Mn2Cu4InSn [P4/mmm] / r²SCAN / modulus of rigidity (G): 34 GPa / Young's modulus of elasticity: 94 GPa
Nd2FeOs3B4 [C2] / PBE / modulus of rigidity (G): 59 GPa / Young's modulus of elasticity: 160 GPa
Cs$_2$PbSnF$_6$ [Fm$\bar{3}$m] / r²SCAN / modulus of rigidity (G): 18 GPa / Young's modulus of elasticity: 47 GPa
AgSc$_3$Ru$_2$Te$_3$ [Imm2] / r²SCAN / modulus of rigidity (G): 42 GPa / Young's modulus of elasticity: 110 GPa
UPSe [P4/nmm] / r2SCAN+rVV10 / modulus of rigidity (G): 51 GPa / Young's modulus of elasticity: 128 GPa
ErB₂C₂ [P4/mbm] / PBE / modulus of rigidity (G): 126.2 GPa / Young's modulus of elasticity: 308 GPa
Be$_3$SbN$_3$ [P$\bar{3}$] / r2SCAN+rVV10 / modulus of rigidity (G): 45 GPa / Young's modulus of elasticity: 104 GPa
GeTe [R$\bar{3}$m] / r2SCAN+rVV10 / modulus of rigidity (G): 20.6 GPa / Young's modulus of elasticity: 49.7 GPa [observed: GeTe (R3m): shear modulus 23.4 GPa (ultrasonic pulse-echo time of flight); GeTe (rhombohedral, R3m): Young's modulus 58.5 GPa (ceramic, 300 K, derived from ultrasonic sound velocities)]
RbReN$_2$ [Cmce] / r²SCAN / modulus of rigidity (G): 16 GPa / Young's modulus of elasticity: 43 GPa
EuAu$_2$Ge$_2$ [I4/mmm] / r²SCAN / modulus of rigidity (G): 26 GPa / Young's modulus of elasticity: 70 GPa
delafossite AgInO$_2$ [R$\bar{3}$m] / r2SCAN+rVV10 / modulus of rigidity (G): 30 GPa / Young's modulus of elasticity: 84 GPa
Pr$_2$AlCrO$_6$ [R$\bar{3}$] / r²SCAN / modulus of rigidity (G): 103 GPa / Young's modulus of elasticity: 263 GPa